First-principles data

tantalum hafnium carbide (TaHf2C3) (space group P-3m1, trigonal) by PET-OMat-S (machine-learned potential) => V/N 12 Å3/atom
TiWMoAl (space group F-43m) by GGA-PBEsol => V/N 15 Å3/atom
LiGaAl intermetallic (space group P63/mmc, hexagonal) by r²SCAN => V/N 17 Å3/atom
beta-Sn (space group I41/amd) by MACE-MPA-0 (machine-learned potential) => V/N 28 Å3/atom; vs experimental value: volume = 27.06 Å³/atom (298 K, diffraction)
delta-titanium dihydride by GGA-PBE => V/N 7 Å3/atom; vs experimental value: volume = 7.42 Å³/atom (diffraction)
Mg2La intermetallic (space group Fd-3m, cubic) by PET-OMAD-S (machine-learned potential) => V/N 27 Å3/atom; vs experimental value: volume = 28.49 Å³/atom (295 K, diffraction)
Hf3NbC4 (space group Pm-3m) by GGA-PBEsol => V/N 12 Å3/atom
NbFeSb (niobium iron antimonide) (space group F-43m, cubic) by r²SCAN => V/N 17 Å3/atom
Cu3VSe4 (space group P-43m) by PW91 => V/N 22 Å3/atom
3C-silicon carbide, [110] axis strained uniaxially by -1.2% by GFN1-xTB (tight binding) => V/N 11 Å3/atom; vs experimental value: unstrained SiC (F-43m): volume = 10.35 Å³/atom (diffraction)
rock-salt PbSe (space group Fm-3m), +1.5% uniaxial strain along [001] by GGA-PBEsol => V/N 29 Å3/atom; vs experimental value: unstrained PbSe (Fm-3m): volume = 28.67 Å³/atom (298 K, diffraction)
PdAuCu6 (space group Fm-3m) by EAM (force field) => V/N 13 Å3/atom
rock-salt titanium mononitride (space group Fm-3m, cubic), [001] axis strained uniaxially by +1.2% by MACE-MPA-0 (machine-learned potential) => V/N 10 Å3/atom; vs experimental value: unstrained TiN (Fm-3m): volume = 9.49 Å³/atom (diffraction)
TaMoN (space group P3m1) by GGA-PBE => V/N 13 Å3/atom; vs experimental value: TaMoN (P4/nmm): volume = 12.34 Å³/atom (diffraction)
Cs2NiF6 (cesium hexafluoronickelate(IV)) (space group Fm-3m, cubic) by GGA-PBE => V/N 21 Å3/atom
Nb2WCN2 (space group P-6m2) by MACE-MPA-0 (machine-learned potential) => V/N 11 Å3/atom
ordered MoAs0.5P0.5 (space group P-6m2, hexagonal) by r²SCAN => V/N 15 Å3/atom
cubic double perovskite barium zinc tungstate, 2 GPa by PET-OMat-S (machine-learned potential) => V/N 14 Å3/atom; vs experimental value: Ba2ZnWO6 (Fm-3m) at ambient pressure: volume = 13.37 Å³/atom (diffraction)
L12 ScPd3 by GGA-PBEsol => V/N 15 Å3/atom; vs experimental value: volume = 15.50 Å³/atom (diffraction)
ZrGeC2 (space group P3m1, trigonal) by GGA-PBEsol => V/N 14 Å3/atom
beta-LiPb (space group Pm-3m, cubic) by MS2 => V/N 21 Å3/atom; vs experimental value: volume = 21.84 Å³/atom (diffraction)
TlBiTeSe (space group C2/m, monoclinic) by GGA-PBE => V/N 33 Å3/atom
fcc titanium by r²SCAN => V/N 17 Å3/atom; vs experimental value: Ti (P63/mmc): volume = 17.64 Å³/atom (diffraction)
B2 W0.5Mo0.5 by revPBE => V/N 16 Å3/atom
scandium indium nitride (Sc2InN3) (space group P-3m1, trigonal) by PET-OMat-S (machine-learned potential) => V/N 12 Å3/atom
RhIrAgCu intermetallic (space group P3m1, trigonal) by optB88-vdW => V/N 15 Å3/atom
BAl2As3 (space group P3m1, trigonal) by PET-OMat-S+D3(BJ) (machine-learned potential) => V/N 20 Å3/atom
delta-AuSn (space group P63/mmc) by GGA-PBE => V/N 24 Å3/atom; vs experimental value: volume = 22.35 Å³/atom (diffraction)
defect chalcopyrite cadmium gallium telluride by GGA-PBEsol => V/N 31 Å3/atom; vs experimental value: volume = 31.32 Å³/atom (diffraction)
fluorite silicon dioxide by PET-OMat-S (machine-learned potential) => V/N 8 Å3/atom; vs experimental value: SiO2 (P3121): volume = 12.62 Å³/atom (diffraction)
ordered In0.5Sc0.5N (space group P-4m2, tetragonal) by GGA-PBEsol => V/N 15 Å3/atom
K2Te (potassium telluride) (space group Fm-3m, cubic), +1% (001) biaxial strain by PBE+D3 => V/N 46 Å3/atom; vs experimental value: unstrained K2Te (Fm-3m): volume = 45.15 Å³/atom (diffraction)